{"compound": "CsRbAgAs", "space_group": "P21/m", "method": "HSE06", "volume per atom [Å³ per atom]": 35.8}
{"compound": "triclinic Cd4As3P5", "space_group": "P1, No. 1", "method": "r²SCAN", "volume per atom [Å³ per atom]": 24.9}
{"compound": "monoclinic CsAsF4", "space_group": "C2, No. 5", "method": "PET-MAD-S 1.6 (machine-learned potential)", "volume per atom [Å³ per atom]": 21.3, "experiment": "CsAsF4 (P21): volume 21.10 Å³/atom (diffraction)"}
{"compound": "LuNiSi2", "space_group": "Cmcm", "method": "GGA-PBEsol", "volume per atom [Å³ per atom]": 14.8}
{"compound": "RuAuCd2In2", "space_group": "P4/mmm", "method": "GGA-PBEsol", "volume per atom [Å³ per atom]": 21.8}
{"compound": "monoclinic C4O2Se4", "space_group": "P2_1/c, No. 14", "system": "under biaxial strain of +0.75% in the (010) plane", "method": "r2SCAN+D3(BJ)", "volume per atom [Å³ per atom]": 19.2}
{"compound": "Li2RhGa", "space_group": "F-43m", "system": "+2.4% biaxial strain in the (001) plane", "method": "rev-vdW-DF2", "volume per atom [Å³ per atom]": 13.6, "experiment": "unstrained Li2RhGa (F-43m): volume 13.72 Å³/atom (diffraction)"}
{"compound": "monoclinic Cd6S2Se3Te", "space_group": "Cm, No. 8", "system": "under biaxial strain of +1.6% in the (001) plane", "method": "Stillinger-Weber (force field)", "volume per atom [Å³ per atom]": 28.2}
{"compound": "tetragonal Ti3Mo2Al", "space_group": "P4/mmm, No. 123", "system": "pressure: 8 GPa", "method": "HSE06", "volume per atom [Å³ per atom]": 15.2}
{"compound": "tetragonal TiIr", "space_group": "P4/mmm, No. 123", "system": "uniaxially strained by +1.6% along [110]", "method": "HSEsol", "volume per atom [Å³ per atom]": 14.5, "experiment": "unstrained TiIr (P4/mmm): volume 14.74 Å³/atom (diffraction)"}
{"compound": "tetragonal VMn2Si", "space_group": "P4/mmm, No. 123", "system": "under biaxial strain of +3% in the (001) plane", "method": "WC", "volume per atom [Å³ per atom]": 11.5}
{"compound": "triclinic C8H7ClO2Ru", "space_group": "P-1, No. 2", "method": "r2SCAN+D3(BJ)", "remark": "doubtful: the cell isn't fully relaxed", "volume per atom [Å³ per atom]": 11.5}
{"compound": "trigonal Ni2In3", "space_group": "P-3m1, No. 164", "system": "uniaxially strained by -1.2% along [0001]", "method": "GGA-PBEsol", "volume per atom [Å³ per atom]": 17.2, "experiment": "unstrained Ni2In3 (P-3m1): volume 17.65 Å³/atom (diffraction)"}
{"compound": "trigonal V3WTi2C6", "space_group": "P-3m1, No. 164", "method": "r2SCAN+SOC", "volume per atom [Å³ per atom]": 9.5}
{"compound": "tetragonal AgCu2SbSe4", "space_group": "I-42m, No. 121", "method": "r2SCAN+D4", "volume per atom [Å³ per atom]": 23.8}
{"compound": "rhombohedral KSbSeTe", "space_group": "R3m, No. 160", "method": "PET-MAD-S 1.6 (machine-learned potential)", "volume per atom [Å³ per atom]": 32.8}
{"compound": "trigonal Ga4Al2PSb5", "space_group": "P3m1, No. 156", "method": "vdW-DF2", "volume per atom [Å³ per atom]": 30.8}
{"compound": "rhodochrosite (MnCO3)", "space_group": "R-3c", "system": "+2% uniaxial strain along [0001]", "method": "MACE-MPA-0 (machine-learned potential)", "volume per atom [Å³ per atom]": 11.1, "experiment": "unstrained MnCO3 (R-3c): volume 10.29 Å³/atom (295 K, diffraction)"}
{"compound": "tetragonal Ni6AlTe2", "space_group": "I4mm, No. 107", "method": "PET-OMat-S (machine-learned potential)", "volume per atom [Å³ per atom]": 14.6}
{"compound": "Cr2Ir", "space_group": "Fd-3m", "system": "-0.5% biaxial strain in the (001) plane", "method": "HSE06", "volume per atom [Å³ per atom]": 11.9}
{"compound": "cubic GaGeBi2", "space_group": "Fm-3m, No. 225", "method": "HSE06", "volume per atom [Å³ per atom]": 25.4}
{"compound": "trigonal MgHf2Ni4Al", "space_group": "P-3m1, No. 164", "system": "under biaxial strain of +1% in the (10-10) plane", "method": "GGA-PBEsol", "volume per atom [Å³ per atom]": 14.5}
{"compound": "TaCu8", "space_group": "I4/mmm", "method": "GGA-PBEsol", "volume per atom [Å³ per atom]": 12.3}
{"compound": "hexagonal MgCdCu3Al", "space_group": "P6_3mc, No. 186", "method": "GGA-PBEsol", "volume per atom [Å³ per atom]": 14.4}
{"compound": "rhombohedral HgIrF6", "space_group": "R-3, No. 148", "method": "r2SCAN+D3(BJ)", "volume per atom [Å³ per atom]": 14.0}
{"compound": "monoclinic Sr3Ga2As4", "space_group": "C2/c, No. 15", "method": "r²SCAN", "volume per atom [Å³ per atom]": 27.1}
{"compound": "Pb2SnS3", "space_group": "Pmmn", "system": "+0.5% biaxial strain in the (001) plane", "method": "GGA-PBEsol", "volume per atom [Å³ per atom]": 25.3}
{"compound": "cubic Re3Ir", "space_group": "Pm-3m, No. 221", "system": "under biaxial strain of -2% in the (001) plane", "method": "PET-OMat-S (machine-learned potential)", "volume per atom [Å³ per atom]": 14.6}
{"compound": "hexagonal W2Fe3As", "space_group": "P6_3/mmc, No. 194", "system": "ferromagnetic alignment", "method": "GGA-PBEsol", "volume per atom [Å³ per atom]": 12.3}
{"compound": "rhombohedral IrIn6O12", "space_group": "R-3, No. 148", "system": "uniaxially strained by +0.5% along [0001]", "method": "MACE-MPA-0+D3(BJ) (machine-learned potential)", "volume per atom [Å³ per atom]": 12.5}
{"compound": "rhombohedral Fe2CoPd3Ni2", "space_group": "R3m, No. 160", "method": "MACE-MPA-0 (machine-learned potential)", "volume per atom [Å³ per atom]": 13.2}
{"compound": "tetragonal Ti2NbCu6Al3", "space_group": "P4/mmm, No. 123", "system": "under biaxial strain of -1.5% in the (001) plane", "method": "PET-OMat-S (machine-learned potential)", "volume per atom [Å³ per atom]": 13.8}